Na3Li4Cu2Cl11 (P-1)
functional: r²SCAN
volume: 21.5 Å³ per atom

Na5Co2F12 (P1)
functional: r2SCAN+U
volume: 12.7 Å³ per atom

Rb3I2Br (Immm)
functional: r2SCAN+rVV10
volume: 45.8 Å³ per atom

tetragonal BaBiZr (No. 139)
functional: r²SCAN
volume: 38.0 Å³ per atom

monoclinic AsNaSSe (No. 6)
functional: rev-vdW-DF2
volume: 23.6 Å³ per atom

tetragonal AuCd (No. 83), spin polarization neglected
functional: r²SCAN
volume: 18.8 Å³ per atom
experiment: AuCd (Pm-3m): volume 18.30 Å³/atom (diffraction)

YF3 (Pm-3m)
functional: PBE
volume: 21.0 Å³ per atom
experiment: YF3 (Pnma): volume 11.96 Å³/atom (diffraction)

triclinic B2CsF7 (No. 1)
functional: PBE
volume: 18.0 Å³ per atom

TlCdO2Cl (C2/m)
functional: HSE06
volume: 18.4 Å³ per atom

orthorhombic HfSSe2Sn (No. 31)
functional: HSE06+D3
volume: 24.2 Å³ per atom

iridarsenite (As2Ir) (No. 14), spin polarization neglected
functional: r²SCAN
volume: 17.6 Å³ per atom
experiment: As2Ir (P21/c): volume 17.34 Å³/atom (diffraction)

orthorhombic Ru2ScSi2 (No. 57)
functional: r²SCAN
volume: 14.6 Å³ per atom

orthorhombic CoNiTc (No. 62)
functional: PBEsol
volume: 11.3 Å³ per atom

rhombohedral As2In2Sr (No. 166)
functional: PBE
volume: 29.4 Å³ per atom

orthorhombic BrCaCl3Cs2 (No. 63)
functional: HSEsol
volume: 35.6 Å³ per atom

orthorhombic AuCa2Pt (No. 38)
functional: r²SCAN
volume: 23.9 Å³ per atom

rhombohedral Co2CrO6Sb (No. 146)
functional: r2SCAN+U
volume: 10.7 Å³ per atom

triclinic HgI3Pd (No. 2)
functional: vdW-DF3-opt2
volume: 33.8 Å³ per atom

NiAs-type FeSb (P63/mmc)
functional: r²SCAN
volume: 18.5 Å³ per atom

Fe3Ni4Sb4 (I-42m)
functional: r²SCAN
volume: 17.7 Å³ per atom

hexagonal BScSi (No. 194), spin polarization neglected
functional: r²SCAN
volume: 13.1 Å³ per atom

Cs2AgSbCl6 (P4mm)
functional: r2SCAN+rVV10
volume: 30.1 Å³ per atom
experiment: Cs2AgSbCl6 (Fm-3m): volume 30.32 Å³/atom (213 K, diffraction)

tetragonal BK3P2 (No. 139)
functional: r2SCAN+rVV10
volume: 26.6 Å³ per atom
experiment: BK3P2 (C2/c): volume 29.20 Å³/atom (diffraction)

tetragonal Ba2FeO6W (No. 139)
functional: r2SCAN+U
volume: 13.6 Å³ per atom
experiment: volume 13.38 Å³/atom (diffraction)

monoclinic CdK4Lu6O12 (No. 10)
functional: HSE06
volume: 15.2 Å³ per atom

cubic CoH6K2Li (No. 225)
functional: r²SCAN
volume: 11.1 Å³ per atom

cubic Ag2Se (No. 229)
functional: PBE
volume: 75.8 Å³ per atom
experiment: Ag2Se (P212121): volume 19.86 Å³/atom (290 K, diffraction)

trigonal LiLu2PS2 (No. 164)
functional: r2SCAN+rVV10
volume: 19.8 Å³ per atom

tetragonal F7Na3U (No. 76)
functional: r2SCAN+U
volume: 15.1 Å³ per atom

Ni3Ti-type Pd3Zr
functional: PBE
volume: 16.3 Å³ per atom
experiment: volume 15.74 Å³/atom (diffraction)

orthorhombic C2HgN2Pd (No. 44)
functional: r2SCAN+rVV10
volume: 16.8 Å³ per atom

tetragonal IO4PrSb2 (No. 123)
functional: PBE
volume: 18.7 Å³ per atom